compound; symmetry; system; measured; method; remark; calculated band gap [eV]
trigonal Fe6O; P-31m, #162; -; -; HSE; -; 0.0
Cu3PSe4; Pmn21; -3% biaxial strain in the (001) plane; unstrained Cu3PSe4 (Pmn21): band gap = 1.35 eV (optical band gap); HSE; -; 1.2
rhombohedral Mg3ZnSTe3; R3m, #160; -; -; HSE; -; 2.3
tetragonal ZnY2Pd3; P4/mmm, #123; +2% (001) biaxial strain; -; r²SCAN; -; 0.0
C12H10Cl2ZnN2O4; P-1; -; -; HSE06+D3; -; 3.7
rhombohedral Al5N2As3; R3m, #160; in the unit cell of Ga5N2As3; -; HSE; -; 0.0
orthorhombic BaCu2Se2; Pnma, #62; +3% (001) biaxial strain; unstrained BaCu2Se2 (Pnma): band gap = 1.8 eV (powder, 295 K, diffuse reflectance); GW (G₀W₀@r2SCAN); -; 1.1
monoclinic CaPdSi; P21/c, #14; -; -; HSE; -; 0.0
monoclinic Ag3HfF7; Cm, #8; -; -; DD-r2SCANH; -; 5.1
trigonal SrPb2N2; P-3m1, #164; in the unit cell of SrCa2N2; -; r²SCAN; -; 0.1
MgVSbO6; Cm; -; -; LDA+U; -; 2.0
trigonal AuPbBi; P3m1, #156; in the unit cell of AuSnBi; -; OFR2; -; 0.0
MoO3; Cmcm; +1.6% biaxial strain in the (100) plane; unstrained MoO3 (Pnma): band gap = 2.8 eV (powder, diffuse reflectance); HSE; -; 1.1
spinel MgTi2O4; -; +1.2% strain applied along the [111] axis; -; BEEF-vdW; -; 0.0
C6H4ClNO; P21; at 1.5 GPa; -; M06-HF; -; 9.1
monoclinic SnPtS3Se; Pm, #6; -; -; PBE0; -; 2.2
cubic TiRuAl2; F-43m, #216; +1.5% (111) biaxial strain; -; GW (G₀W₀@HSE06); -; 0.5
Ta2WVTe8; P3m1; -0.8% biaxial strain in the (0001) plane; -; HSE; -; 0.0
Ca2MgNi4Al3; P-4m2; +1.6% uniaxial strain along [001]; -; SCAN; -; 0.0
orthorhombic PtSn4; Ccce, #68; [010], [001] shear strain component = +2.25%; unstrained PtSn4 (orthorhombic PtSn4 type, Ccce): band gap = 0 eV (metallic, no gap); HSE12s; -; 0.0
trigonal NaBa3Ta2O9; P-3m1, #164; [1-100], [11-20] shear strain component = +5.4%; -; GGA-PBEsol; -; 0.0
monoclinic PtV2S6; C2/m, #12; -; -; r²SCAN; -; 0.0
tetragonal MgZrRuRh; P4/nmm, #129; -; -; r²SCAN; -; 0.0
monoclinic Sc3CrN4; P2/c, #13; -; -; PBEsol+DMFT; not the ground state; 0.9